Calculated properties

Crystal	Space group	Case	Theory	Remark	Result	lab value
TaAgCu	P4/nmm	-	DFT-r2SCAN	-	lattice parameter a 2.785 Å; length of lattice vector c 12.18 Å; theoretical density 12.39 g cm⁻³; average nearest-neighbor distance 2.745 Å; shortest Ta nearest-neighbour distance 2.770 Å; d_max from Ta to its first coordination shell 3.020 Å	-
Mg2SeTe	Cm	P3m1 order	DFT-HSE06	-	V/N 29.8 Å3/atom	-
trigonal Rh3Mn2Sb	P-3m1	-	DFT-r2SCAN	-	DOS within ~0.2 eV of E_F 0.270 states/eV per atom; spin polarization ratio near the Fermi energy 78.78 %; largest local spin magnetic moment μ_spin 4.022 μB	-
cubic Cu3Ti	Pm-3m	-	DFT-HSE06	doubtful	formation energy 0.16 eV per atom	-
monoclinic Sn2InCu8	C2/m	-	DFT-PBEsol	-	wavenumber of the lowest-lying optical phonon at the Brillouin zone centre (negative if imaginary) 60.57 1/cm	-
monoclinic AlMg2NaSeS3	Cm	-	DFT-HSE06	-	theoretical minimum direct band gap 4.215 eV	-
Ru2In3Pb	Pmma	-	HSE03+SOC	doubtful: it includes the strain energy of another functional's geometry	energy difference ΔE with respect to the Fmmm ordered configuration 8.013 meV atom⁻¹	-
chalcopyrite CdGeP2	-	-	DFT-HSE06	-	strong-absorption edge at α = 10 × 10⁴ cm⁻¹ 2.642 eV; spectral reflectance at 589 nm 31.05 %; refractive index at 589 nm 3.513; Im(ñ) at 589 nm 0.115; refractive index at 193 nm 2.020; Im(ñ) at 193 nm 2.541	refractive index = 3.15 (chalcopyrite, at 10600 nm)
cubic BiCuCo	F-43m	-	DFT-r2SCAN	-	theoretical density 9.259 g cm⁻³; average nearest-neighbor distance 2.683 Å; lattice parameter a 6.195 Å; mean distance between the bismuth site and the 8 closest atoms 2.683 Å	-
rhombohedral Mo3TaO8	R-3	-	DFT-HSE06	-	magnetic moment per atom 0.58 μ_B/atom	-
Cd2HgZn2Te5	R3m	R3m order with 30% unlike pairs	PET-OMat-S (machine-learned potential)	-	V/N 33.7 Å3/atom	-
orthorhombic NbOBr3	Aem2	-	DFT-r2SCAN	doubtful	directionally averaged hole effective mass (harmonic mean) 1.824 m_0	-
SnCdGe2As4	P1	-	PET-OMat-S (machine-learned potential)	-	VRH shear modulus G 16.28 GPa; polycrystalline Young's modulus (Hill) 42.62 GPa; polycrystalline Poisson's ratio ν (Hill average) 0.309; aggregate compressional wave velocity V_P 3.354 km s⁻¹; polycrystalline shear wave velocity 1.763 km s⁻¹; Debye temperature Θ_D from the average sound velocity 196.2 K	-
tetradymite (Bi2Te2S)	R-3m	-	B1WC	-	theoretical minimum direct band gap 0.762 eV	band gap = 0.22 eV (polycrystal, from the Seebeck coefficient against temperature)
Sr2Rh2GeSi	P4mm	-	vdW-DF2	-	DOS within ~0.2 eV of E_F 0.549 states/eV per atom	-
hexagonal Li3Sb	P63/mmc	+3.6% biaxial strain in the (0001) plane, other dimensions held	PET-MAD-S 1.6 (machine-learned potential)	-	energy relative to the unstrained structure 12.95 meV atom⁻¹; mean in-plane stress σ_∥ (positive = tensile) 2.698 GPa	-